Calculated properties

According to DFT-r2SCAN, RbKSiO3 (Ama2) has a volume of 17.4 Å³ per atom.
In experiments on Si3N4 (P31c), the volume is 10.49 Å³/atom (diffraction). At the DFT-r2SCAN level, α-Si3N4 shows a volume of 10.4 Å³ per atom.
According to DFT-r2SCAN, SrLaO2(O2) (Cm) has a volume of 16.6 Å³ per atom.
At the DFT-r2SCAN level, the hafnium telluride HfTe (P-6m2) shows a volume of 23.5 Å³ per atom.
When SiSe2 (Ibam) is measured, the volume is 28.25 Å³/atom (diffraction). At the rev-vdW-DF2 level, orthorhombic SiSe2 shows a volume of 27.8 Å³ per atom.
According to DFT-r2SCAN, Ga2GeS (I-42d) has a volume of 22.1 Å³ per atom.
According to DFT-r2SCAN, intermetallic YMn8Ga4 (I-4m2) has a volume of 15.9 Å³ per atom.
According to DFT-r2SCAN, Y2AsS (R-3m) has a volume of 22.9 Å³ per atom.
According to r2SCAN+rVV10, Mg2SeS (P-4m2) has a volume of 24.2 Å³ per atom.
Measurements on Fe3Si (Fm-3m) find a volume of 11.34 Å³/atom (diffraction). At the DFT-r2SCAN level, D03 Fe3Si shows a volume of 11.1 Å³ per atom.
At the DFT-r2SCAN level, the barium rhodium boride Ba3Rh7B2 (R-3m) shows a volume of 17.5 Å³ per atom.
In experiments on Cu2ZnSiS4 (Pmn21), the volume is 18.26 Å³/atom (296 K, diffraction). At the DFT-HSE06 level, Cu2ZnSiS4 (Pmn21) shows a volume of 18.3 Å³ per atom.
At the DFT-r2SCAN level, intermetallic Ti6Co7Al17 (Fm-3m) shows a volume of 13.6 Å³ per atom.
At the DFT-r2SCAN level, CsCl-type OsAl shows a volume of 13.5 Å³ per atom.
According to DFT-r2SCAN, the magnesium zirconium nitride Mg4ZrN4 (P-1) has a volume of 12.8 Å³ per atom.
At the r2SCAN+U+rVV10 level, Rb3CoBr5 (Pnma) shows a volume of 34.2 Å³ per atom.
Experimentally, BaAu (Pnma) has a volume of 32.83 Å³/atom (diffraction). According to DFT-r2SCAN, intermetallic BaAu (Pnma) has a volume of 33.5 Å³ per atom.
According to r2SCAN+rVV10, La3SiI3 (I4_132) has a volume of 36.0 Å³ per atom.
At the DFT-r2SCAN level, the magnesium manganese telluride Mg3MnTe4 (Pmn2_1) shows a volume of 33.3 Å³ per atom.
Experimentally, LiOH·H2O (C2/m) has a volume of 7.59 Å³/atom (diffraction). At the rev-vdW-DF2 level, LiOH·H2O (C2/m) shows a volume of 7.6 Å³ per atom.
According to DFT-r2SCAN, LiMnO4·3H2O (P6_3mc) has a volume of 9.1 Å³ per atom.
At the DFT-r2SCAN level, the manganese cobalt germanide Mn3CoGe (P2_13) shows a volume of 13.4 Å³ per atom.
At the r2SCAN+U level, the magnesium vanadium oxide Mg5VO6 (P2/m) shows a volume of 9.4 Å³ per atom.
At the DFT-r2SCAN level, La3Al2Ge2 (Immm) shows a volume of 26.2 Å³ per atom.